DFT results

At the PET-MAD-S 1.6 (machine-learned potential) level, tetragonal Ba4BiTe2I [I4/mmm] shows an atomic volume of 44.8 Å³ per atom. According to PBEsol, Nb9AsO25 [P4/n] (-1.5% uniaxial strain along [110]) has an atomic volume of 13.4 Å³ per atom. According to optPBE-vdW, hexagonal W2Cu [P6_3/mmc] has an atomic volume of 14.8 Å³ per atom. According to OFR2, cubic TaW2Ru [Fm-3m] has an atomic volume of 15.6 Å³ per atom. At the PET-OMAD-S+D3(BJ) (machine-learned potential) level, trigonal MgZn5S3Te3 [P3m1] shows an atomic volume of 23.3 Å³ per atom. At the PET-MAD-S 1.6 (machine-learned potential) level, orthorhombic AgCuS [Cmcm] shows an atomic volume of 18.1 Å³ per atom. In experiments on it, the volume is 18.00 Å³/atom (diffraction). According to SOGGA, tetragonal Mn2NiIn3 [P4/mmm] has an atomic volume of 15.9 Å³ per atom. At the r2SCAN level, tetragonal ordered CdGe0.5Si0.5N2 [I-42m] (biaxially strained by +3% in the (001) plane) shows an atomic volume of 12.8 Å³ per atom.